First-principles data

orthorhombic PdPtNi6 (Pmm2, orthorhombic) / EAM (force field) / bulk modulus: 182 GPa
trigonal In3Al3PAs5 (P3m1, trigonal) / r2SCAN meta-GGA / bulk modulus: 68 GPa
trigonal WTiSSe3 (P3m1, trigonal) / GFN1-xTB (tight binding) / bulk modulus: 53 GPa
bcc Fe (Im-3m, cubic) / MEAM (force field) / bulk modulus: 173 GPa; vs observed: bulk modulus 170 GPa (293 K)
B2 AlRu, on the lattice of TiRu / PET-OMat-S (machine-learned potential) / bulk modulus: 143 GPa; vs observed: unstrained AlRu (Pm-3m): bulk modulus 208 GPa (polycrystal, experimental column of Table 8)
tetragonal Hg4STe3 (P-4m2, tetragonal) / DFT (PBE) / bulk modulus: 37 GPa
cubic BeTe2 (Pa-3, cubic) / DFT (PBE) / bulk modulus: 54 GPa
Nb7Mo (Pm-3) / PET-MAD-S 1.6 (machine-learned potential) / bulk modulus: 138 GPa
TlGaAlSb3 (P3m1) / PET-MAD-S 1.6 (machine-learned potential) / bulk modulus: 46 GPa
cubic NiTi2 (Fm-3m, cubic) / DFT (PBEsol) / bulk modulus: 129 GPa
cubic SrI2 (Fm-3m, cubic) / DFT (PBEsol) / bulk modulus: 25 GPa
vacancy-ordered double perovskite Cs2PtCl6 / PET-OMat-S (machine-learned potential) / bulk modulus: 12 GPa